Formula, Space group, System, Functional, Remark, Result, measured
Ta3W2Pt5, P4/mmm, -, DFT (PBEsol), -, lattice constant a 2.758 Å; lattice constant c 20.40 Å; density 20.17 g/cm³; mean distance to the nearest neighbour 2.758 Å; shortest distance from Pt to its first shell of neighbours 2.758 Å; longest distance from Pt to its first shell of neighbours 2.852 Å, -
Fe3Se4 (triiron tetraselenide), C2/m, -, DFT (PBE), -, theoretical band gap 0.0 eV, "band gap 0 eV (metallic, no gap)"
Al4P3As, R3m, +4.5% shear strain between [0001] and [11-20], DFT (PBE), without LO-TO splitting, highest zone-center phonon frequency 447 cm⁻¹, -
SnO2 (tin dioxide), I-42d, -, HSE06 hybrid DFT, -, theoretical smallest direct gap 3.922 eV, "SnO2 (tetragonal, P42/mnm): band gap 3.6 eV"
ordered Ge0.75Si0.25, P3m1, "biaxial ε∥ = +2.4%, (0001) plane", AM05, -, volume 23 Å³ per atom, -
Cd4Te3Se, P-43m, -, DFT (PBEsol), -, volume 33 Å³ per atom, -
ordered Sn0.5Si0.5O2, P63, -, LDA+U, -, mean electron effective mass 0.86 electron masses, -
SnPb5Si2, P3m1, at 6 gigapascals, DFT (PBE), -, lattice constant a 4.420 Å; lattice constant c 14.97 Å; density 7.938 g/cm³; mean distance to the nearest neighbour 2.648 Å; shortest distance from Pb to its first shell of neighbours 2.668 Å; longest distance from Pb to its first shell of neighbours 2.923 Å, -
SrCa2F6, P-3m1, "biaxial ε∥ = -3.6%, (0001) plane", DFT (PBEsol), -, lattice constant a 3.780 Å; lattice constant c 9.926 Å; density 3.810 g/cm³; mean distance to the nearest neighbour 2.347 Å; shortest distance from F to its first shell of neighbours 2.326 Å; longest distance from F to its first shell of neighbours 2.713 Å, -
TaNbO5, I4mm, -, WC, -, formation energy -2.7 eV per atom, -
Ba2ZrSnSe6, P4/mmm, -, r2SCAN meta-GGA, -, density of states within about 0.2 eV of the Fermi level 0.351 states/eV per atom, -
ZrSnS4, P2/m, at 1.5 gigapascals, PBE+D3(BJ), without LO-TO splitting, highest zone-center phonon frequency 334 cm⁻¹, -
ordered Hf0.25Ti0.75Si, Pmm2, -, PET-OMAD-S (machine-learned potential), -, volume 15 Å³ per atom, -
LaCuOS (lanthanum copper oxysulfide), P4/nmm, "biaxial ε∥ = -2%, (001) plane", PET-OMAD-S (machine-learned potential), -, "energy relative to the unstrained cell 5.038 meV/atom; mean in-plane stress, positive in tension -1.904 GPa", -
TiTa2NbO8, Pmmm, -, PET-OMat-S (machine-learned potential), -, lowest optical phonon at the zone centre (negative if imaginary) 51.88 cm⁻¹, -
B2 NbRu, Pm-3m, -, r2SCAN meta-GGA, -, volume 16 Å³ per atom, volume 16.14 Å³/atom (diffraction)